DFT results

crystal  space group  case  method  remark  result  lab value
RbPt2S3  R-3m, No. 166  -  HSE06  -  theoretical E_g (direct) 2.25 eV; theoretical E_g^SOC 2.14 eV; crystal density 6.42 g/cm^3; ΔE vs. competing phases -57 meV/atom  -
Sr2TiPt7P3  I-4m2, No. 119  -  r2SCAN  -  net magnetic moment μ 0.00 μ_B/atom  -
Sr8Hf7WN16  C2/m, No. 12  -  r²SCANh  -  theoretical E_g 0.00 eV  -
Ta2GaC MAX phase(10-10) surface  -  slab: large  BEEF-vdW, on RPBE's structures  -  BEEF-vdW hydrogen adsorption energy E_ads -0.10 eV  -
Li2BaMnV2O8  P-3, No. 147  -  r²SCAN+U  -  crystal density 4.15 g/cm^3; ΔE vs. competing phases -2 meV/atom  -
La5Pb2As(201) surface  Pbam, No. 55  -  r²SCAN+rVV10  -  electron work function 3.29 eV  -
V2InN(10-10) surface  P6_3/mmc, No. 194  -  r2SCAN  -  surface energy γ 1.50 J m⁻²  -
Bi16Sc15TaO48  R3, No. 146  -  r2SCAN  -  incompressibility 89 GPa  -
pyrite-type NiS2  -  -  HSE06  -  theoretical E_g 2.25 eV  band gap = 0.27 eV
CrB2  Immm, No. 71  no spin  r2SCAN  -  ΔH_f -0.23 eV per atom  CrB2 (P6/mmm): formation enthalpy = -119 kJ/mol (at 298 K, by solute-solvent drop calorimetry)
Fe3Al2Ge(10-10) surface  P6_3/mmc, No. 194  -  r2SCAN  -  surface energy γ 1.69 J m⁻²  -
Ti6GaC(01-12) surface  R-3, No. 148  -  r2SCAN  -  surface energy γ 2.04 J m⁻²  -
ZrSb  P6_3/mmc, No. 194  -  r²SCAN+rVV10  -  ΔH_f -0.81 eV per atom  -
Cu2HgSnTe4  I-42m  -  r²SCAN+rVV10  -  particle elongation (Gibbs–Wulff construction) 1; flatness of the equilibrium crystal habit 1.09; area fraction of the dominant facet family in the Wulff shape 31 %; weighted surface energy γ̄ (Wulff shape) 0.46 J m⁻²; formation energy at a particle size of 5 nm -0.058 eV per atom; degree of sphericity of the equilibrium crystal habit 0.96  -
TmCuGa  Imm2  temperature: 1200  PET-OMat, by classical dynamics at 300 K  -  linear thermal expansion coefficient at 300 K from molecular dynamics with a universal interatomic potential 16.4 ppm/°C  -
L21 Co2NbGa(211) surface  -  -  r²SCAN+rVV10  -  electron work function 4.02 eV  -
EuPb(110) surface  P4/mmm, No. 123  -  r2SCAN  on (110), N next to Eu, H to Eu and Pb  energy barrier for NH3 dissociation from the molecularly adsorbed state (r²SCAN) 1.37 eV; r2SCAN E_act for surface dissociation of NH3 (gas-phase initial state) 0.59 eV; r2SCAN transition-state energy for NH3 dissociation 0.591 eV  -
In6SnBr8  R-3  (10-11) surface  r²SCAN+rVV10  -  surface energy γ 0.16 J m⁻²  -
Ca2DyRuO6  C2/m  (111) surface  band alignment (HSE06, as a correction to r²SCAN+rVV10)  about 0.8 eV more on a face of like energy; 4f levels left out  HSE06 conduction band offset relative to InP for the most stable surface 0.30 eV  -
Ba6In7O16(310) surface  I-43d, No. 220  -  r2SCAN  -  surface energy γ 0.62 J m⁻²  -
YCuGa  Pnma, No. 62  -  r2SCAN  -  ΔH_f -0.58 eV per atom  -
In6TeO12  R-3, No. 148  -  HSE06  -  theoretical E_g 2.99 eV  -
La2NiOsO6  R-3, No. 148  -  r2SCAN  -  ΔH_f -2.45 eV per atom  -
V3AsTe3  P6_3/m, No. 176  -  r2SCAN  -  volume per atom 24.3 Å³/atom  -
Mg2CdSeS2  Cmc2_1, No. 36  -  an optimally tuned hybrid (PBE-based)  -  tuned short-range exact-exchange mixing parameter 37.3 %; spread of the Wannier function used for tuning 2.62 Å²  -
InAl3P4  P-43m  (210) surface  r2SCAN  -  surface energy γ 1.17 J m⁻²  -
Hg3Cd8CrTe12(100) surface  P1, No. 1  -  r²SCAN+rVV10  -  surface energy γ 0.45 J m⁻²  -
Ag3SbS4  I-42m  (112) surface  r2SCAN  -  surface energy γ 0.33 J m⁻²  -
stannite Ag2CdGeSe4  -  -  r²SCAN+rVV10, averaged at 300 K  -  ⟨m_h*⟩ 0.71 m0  -
Lu2ZrO5  Cmcm, No. 63  interstitial N atom  r2SCAN  -  binding energy E_b of one inserted N atom -3.23 eV; ΔV on adding one N atom 2.9 Å3; ΔM_tot of the cell on adding one N atom 1 Bohr magnetons  -
PbCN2  Pnma, No. 62  -  HSE06  -  theoretical E_g (direct) 2.87 eV  -
InWO4  Cmmm, No. 65  -  HSE06  -  volume per atom 12.0 Å³/atom  -